formula	symmetry	case	theory	result	lab value
rhombohedral Sn2Pd3Se2	R-3m, #166	-	GGA-PBEsol	density 8.64 g/cm³; states at Fermi level 0.64 per eV per atom	-
Nb (columbium)	-	(1 1 0) slab	r²SCAN	work function 4.58 eV	work function 4.63 eV ((110) face)
orthorhombic LiKSe3	Cmc21, #36	-	GGA-PBE	volume 26.4 Å³/atom	-
trigonal Be2MgN2	P-3m1, #164	-	r²SCAN	density 3.09 g/cm³; energy above competing phases -93 meV/atom; cohesive energy 4.99 eV/atom	-